Formula; Symmetry; System; Method; Remark; Result; measured
magnesium sulphide; No. 186; -; PET-OMat-S (machine-learned potential); -; V/N 23 Å³ per atom; MgS (Fm-3m): volume 17.61 Å³/atom (diffraction)
Na3Cu2SbO6; C2/m; Bi substituting for Cu, 1 in 6; r²SCAN+D4; not the ground state; "total magnetization of the cell 4 μB; maximum site-projected spin moment 0.633 μB"; -
Mo5 Nb1 Ta1 Ti1; No. 42; -; vdW-DF-cx; -; DOS within ~0.4 eV of EF 0.750 states/eV per atom; -
Nb6CoRh; Pm-3; -; r2SCAN meta-GGA; -; "lattice constant a 5.104 Å; density 8.982 g/cm3; ⟨dNN⟩ 2.614 Å; average distance from Nb to its 14 nearest neighbors 2.966 Å"; -
Ti4Rh5Cu; P4/mmm; neutral Cu vacancy, 40-atom cell; HSEsol; -; DOS within ~0.4 eV of EF 0.575 states/eV per atom; -
ordered Ga0.4Al0.6P; No. 119; neutral point defect Ga_Al (site 2 of 2), 50-atom simulation cell, with respect to the elemental phases; HSE06 hybrid DFT; -; E_f 0.4 eV; -
Ga3 Y2 Zn1(11-20); No. 156; film thickness 4.3 Å; HSE06 hybrid DFT; doubtful: it includes the strain energy of another functional's geometry; E_surf 1.3 J/m^2; -
iron orthoniobate; No. 12; -; DFT (PBEsol); not the ground state; maximum site-projected spin moment 3.825 μB; -